Simulation summary

| formula | space group | system | theory | remark | calculated band gap [eV] | measured |
|---|---|---|---|---|---|---|
| ordered Sn0.25Ge0.75 | Imm2 | (010) surface, 13.7 Å film with H-terminated surfaces | DFT-r2SCAN | - | 0.0 | - |
| Mg2ZnV2O8 | C2/m | - | DFT-HSE06 | - | 4.9 | - |
| NiAu2 | I4/mmm | (110) surface, film thickness 10.0 Å | DFT-HSE06 | - | 0.0 | - |
| Ta3NbC2N2 | Pmm2 | - | N12 | - | 0.0 | - |
| HfNbPd | P4/nmm | (100) surface, film thickness 8.5 Å | DFT-HSE06 | - | 0.0 | - |
| Zn4SSeTe2 | I-42m | - | DFT-HSE06 | - | 2.0 | - |
| GdPtP | - | (11-20) film, about 10 Å thick, with Y for the outermost Gd | DFT-HSE06 | - | 0.0 | - |
| Ca2Al2SiGeO8F2 | C2 | - | DFT-HSE06 | - | 6.6 | - |
| InAu2Sb | R-3m | - | DFT-HSE06 | - | 0.0 | - |
| SrPtZn | P4/nmm | - | DFT-HSE06 | - | 0.0 | - |
| Rb2AgCoCl6 | P-3m1 | (10-10) surface, film thickness 5.9 Å | DFT-r2SCAN | - | 1.1 | - |
| Sr2Sn2Se3S | Cm | - | DFT-PBEsol | doubtful: the gap is so narrow that the bands may be crossed or inverted | 0.1 | - |
| ScBi2S4Cl | C2/m | (010) surface, film thickness 7.8 Å | DFT-HSE06 | - | 2.6 | - |
| Sc2Mn2Ga2C | C2/m | (010) surface, 8.2 Å film | DFT-HSE06 | - | 0.0 | - |
| Ni2AuCu8 | C2/m | - | DFT-HSE06 | - | 0.0 | - |
| MnSb2O6 | P-31m | (11-20) surface, 5.2 Å film | DFT-PBEsol | - | 0.0 | MnSb2O6 (P321): band gap = 1.78 eV (nanostructure, photoacoustic spectroscopy) |
| Sr2PdIn2 | C2/m | (010) surface, film thickness 8.8 Å | DFT-HSE06 | - | 0.0 | - |
| Ru2CoAl2 | I4/mmm | (001) surface, film thickness 21.1 Å | DFT-PBEsol | - | 0.0 | - |
| BeZnS2 | Cm | - | HISS | - | 4.5 | - |
| ZnAl | P4/nmm | (100) surface, film thickness 4.2 Å | DFT-PBEsol | - | 0.0 | - |
| HfTaSe2Te2 | C2/m | two-dimensional (2D) nanosheet, 1-layer slab | HISS | - | 0.0 | - |
| CuAl2AsSe2 | F222 | - | DFT-HSE06 | - | 1.8 | - |
| Pb2SnSe3 | Cmmm | (100) surface, 9.1 Å film | DFT-HSE06 | - | 0.8 | Pb2SnSe3 (alloy, Fm-3m): band gap = 0.1 eV (film, doped, 2 K, infrared Landau-level magneto-spectroscopy) |
| Zr2TiNi | P4/mmm | - | DFT (LDA) | - | 0.0 | - |
| MgAlGaGeN4 | Ima2 | - | DFT-r2SCAN | - | 1.1 | - |
| Sn3Ge3S4Te2 | Cm | - | DFT-PBEsol | doubtful: the gap is so narrow that the bands may be crossed or inverted | 0.1 | - |
| Pb3Sn2S3Se2 | I4mm | (100) surface, 8.4 Å film | HISS | - | 1.5 | - |
| PbAl2SnO6 | Amm2 | - | DFT-HSE06 | - | 2.6 | - |
| germanium dioxide | C2/m | (001) surface, film thickness 19.6 Å | SOGGA | - | 2.6 | bulk GeO2 (rutile, P42/mnm): band gap = 4.68 eV (10 K, optical absorption) |
| ZrIrP | Pnma | - | DFT-HSE06 | - | 0.0 | - |
| ZrTa5Ru6 | P2/m | (001) surface, film thickness 20.4 Å | HISS | - | 0.0 | - |
| SrZn2P2 | I4/mmm | (101) surface, film thickness 11.2 Å | PBEsol+U | - | 0.9 | bulk SrZn2P2 (P-3m1): band gap = 1.7 eV (powder, diffuse reflectance) |